Simulation summary

Al9Ce2Cr2Mn6 (R-3m) by DFT (r2SCAN) → volume per atom 16.6 A^3/atom
Cs3Tl2Cl9 (R-3c) by r2SCAN+rVV10 → volume per atom 30.3 A^3/atom [measured: volume = 30.91 Å³/atom (diffraction)]
FeCr2Se4 (Fd-3m) by DFT (r2SCAN) → volume per atom 20.8 A^3/atom
Eu2OIF (Cmme) by r2SCAN+rVV10 → volume per atom 22.6 A^3/atom
BaH5OV2 (I41md) by DFT (r2SCAN) → volume per atom 11.2 A^3/atom
B2Co4Ni3Tm3 (R3m) by DFT (PBE) → volume per atom 12.8 A^3/atom
HPO3 (P212121) by r2SCAN+rVV10 → volume per atom 10.7 A^3/atom
VRe2Ga (P4/mmm), no spin by DFT (r2SCAN) → volume per atom 14.0 A^3/atom
As2Be2O7 (P1) by r2SCAN+rVV10 → volume per atom 11.9 A^3/atom
CsIrPt2Se6 (P-31m) by r2SCAN+rVV10 → volume per atom 30.1 A^3/atom
Au2C6CdK2N6 (C2/m) by DFT (r2SCAN) → volume per atom 20.2 A^3/atom
AsFeTi (P-62m) by DFT (r2SCAN) → volume per atom 13.9 A^3/atom
I7La8 (P-6m2) by DFT (r2SCAN) → volume per atom 35.2 A^3/atom
Cl6NiPt (R-3) by r2SCAN+rVV10 → volume per atom 20.1 A^3/atom
Au2CdHfO4 (P2/m) by HSE06+D3 → volume per atom 14.7 A^3/atom
K2NaScBi2 (Ibam) by r2SCAN+rVV10 → volume per atom 35.7 A^3/atom